Within r²SCAN, NaZn4As3 [P-3m1] is found to have a volume per atom of 21 Å^3/atom. In experiments on NaZn4As3 (R-3m), the volume is 20.61 Å³/atom (200 K, diffraction).

TlPaSe3 [Pnma] was studied in HSE06, where its theoretical smallest direct gap equals 1.76 eV.

Within r2SCAN+U, Co2SbOF5 [P-1] is found to have a site magnetic moment (max.) of 2.63 μ_B, a magnetization of 0.00 T and a ferromagnetic stabilization energy relative to the lowest competing magnetic order of -14 meV per magnetic atom.

Within r²SCAN, CsBiNb2O7 [Amm2] is found to have a volume per atom of 16 Å^3/atom.

Within r²SCAN, FeNbN2 [P6_3/mmc] is found to have a net spin moment of 0.0 μB per atom.

Ba3Gd4O9 [R3] was studied in r²SCAN, where its site magnetic moment (max.) equals 6.83 μ_B, its magnetization equals 0.00 T and its ferromagnetic stabilization energy relative to the lowest competing magnetic order equals -2 meV per magnetic atom.

AgTaCl7 [P-1] was studied in r2SCAN+rVV10, where its volume per atom equals 26 Å^3/atom.

CrIBr2 [P-1] was studied in r2SCAN+rVV10, where its site magnetic moment (max.) equals 2.89 μ_B, its magnetization equals 0.30 T and its ferromagnetic stabilization energy relative to the lowest competing magnetic order equals 1 meV per magnetic atom.

Mn4VO5 [C2/m] was studied in r2SCAN+U, where its D_calc equals 5.41 g cm⁻³ and its formation energy ΔE_cp relative to the most competing phases equals 26 meV per atom.

AlBAs2 [I-42d] was studied in r²SCAN, where its net spin moment equals 0.0 μB per atom.

TiTc2O6 [P42/mnm] was studied in r²SCAN, where its volume per atom equals 11 Å^3/atom.

manganese dioxide (MnO2) [Pbcn] was studied in r2SCAN+U, where its theoretical smallest direct gap equals 1.41 eV. In the lab, MnO2 (β, P42/mnm) shows a band gap of 0.26 eV.

CsRbO [F-43m] was studied in r²SCAN, where its volume per atom equals 34 Å^3/atom.

Within GGA-PBE, D0a MoNi3 is found to have a D_calc of 9.49 g cm⁻³, a formation energy ΔE_cp relative to the most competing phases of -13 meV per atom, a cohesive energy of 5.25 eV atom⁻¹ and an electronic density of states at the Fermi level N(E_F) of 0.84 per eV per atom.

Within r2SCAN+rVV10, Pb2OsI6 [P2_1/c] is found to have a volume per atom of 34 Å^3/atom.

Within r²SCAN, Mn2FeIr [P4/mmm] is found to have a site magnetic moment (max.) of 3.66 μ_B, a magnetization of 0.57 T, a Fermi-level spin polarization magnitude of 64 % and a ferromagnetic stabilization energy relative to the lowest competing magnetic order of -203 meV per magnetic atom.